Calculated properties

| Crystal | Space group | System | Method | Result | lab value |
|---|---|---|---|---|---|
| CsCaI3 | R-3c | (10-10) surface, 10.0 Å film | DFT-HSE06 | calculated smallest direct gap 4.798 eV | - |
| Ag1 Cs1 S3 | C2/c, monoclinic | (0 1 0) facet, 12.9 Å thin film | DFT-HSE06 | calculated smallest direct gap 2.689 eV | - |
| Sb5 Sc1 Se6 Te3 | Cm, monoclinic | 2D sheet, layer count 2 | rVV10 | calculated smallest direct gap 0.341 eV | - |
| In2 Sb4 Sn1 Zn1 | I-42m, tetragonal | (1 0 0) facet, 9.6 Å thin film | DFT-HSE06 | calculated smallest direct gap 0.764 eV | - |
| AlSiO3 | - | (10-10) film, about 8 Å thick (on the ordered crystal's own axes) | DFT-HSE06 | calculated smallest direct gap 5.087 eV | - |
| Cl1 Sb1 Se1 | R-3m, rhombohedral | 2D sheet, layer count 5 | HSE12+SOC | calculated smallest direct gap 1.558 eV; hole mass (harmonic mean over directions) 2.081 m_e | - |
| Fr1 In1 O2 | I-42d, tetragonal | - | DFT-HSE06 | calculated smallest direct gap 3.139 eV | - |
| RbCaCl3 | I4/mcm | - | DFT-r2SCAN | calculated smallest direct gap 6.045 eV | - |
| ordered ZnS0.25Se0.75 | P3m1, trigonal | (11-20) facet, 9.8 Å thin film | DFT-HSE06 | calculated smallest direct gap 3.099 eV | - |
| Al2 In1 N3 | Imm2, orthorhombic | (1 0 0) facet, 9.6 Å thin film | HISS | calculated smallest direct gap 3.444 eV | - |
| Cd1 Hg1 Mg1 Te3 | Cm, monoclinic | (0 1 0) facet, 9.2 Å thin film | DFT-HSE06 | calculated smallest direct gap 2.193 eV | - |
| Cd5 Te6 Zn1 | P31m, trigonal | - | HSEsol | calculated smallest direct gap 1.494 eV | - |
| Br4 Cl2 Hf1 In2 | C2/m, monoclinic | - | DFT-HSE06 | calculated smallest direct gap 3.823 eV | - |
| Be1 Te2 Zn1 | Pna2_1, orthorhombic | (0 1 0) facet, 12.4 Å thin film | DFT-r2SCAN | calculated smallest direct gap 2.767 eV | - |
| Mg3ZnO4 | Imm2 | (100) surface, 7.0 Å film | HISS | calculated smallest direct gap 4.628 eV | - |
| ordered PbS0.75Se0.25 | P2_1/m, monoclinic | (0 1 0) facet, 10.5 Å thin film | N12 | calculated smallest direct gap 1.147 eV | - |
| Cd2 Rb2 S1 Se2 | C2/m, monoclinic | (1 1 0) facet, 12.2 Å thin film | HISS | calculated smallest direct gap 2.876 eV | - |
| digallium tetraiodide (GaI2) | C2, monoclinic | (1 0 0) facet, 16.5 Å thin film | DFT-r2SCAN | calculated smallest direct gap 2.813 eV | - |
| In2 Sb4 Te9 | Cm, monoclinic | 2D sheet, layer count 2 | sX-LDA | calculated smallest direct gap 0.607 eV | - |
| LuOBr | R-3m | - | HSE06+D3 | calculated smallest direct gap 5.195 eV | - |
| As4 Ga4 In1 N1 | Cm, monoclinic | (0 1 0) facet, 7.8 Å thin film | DFT-HSE06 | calculated smallest direct gap 1.773 eV | - |
| ordered MgSe0.5Te0.5 | R-3m, rhombohedral | (11-20) facet, 10.0 Å thin film | MS0 | calculated smallest direct gap 0.962 eV | - |
| alpha-divanadium pentoxide | Pmmn, orthorhombic | - | r2SCAN+D3(BJ)-ATM | calculated smallest direct gap 2.416 eV | smallest direct gap 2.3 eV (powder, diffuse reflectance) |
| Cs1 Hg1 Na1 Te2 | I-4m2, tetragonal | (1 0 0) facet, 11.9 Å thin film | DFT-HSE06 | calculated smallest direct gap 1.279 eV | - |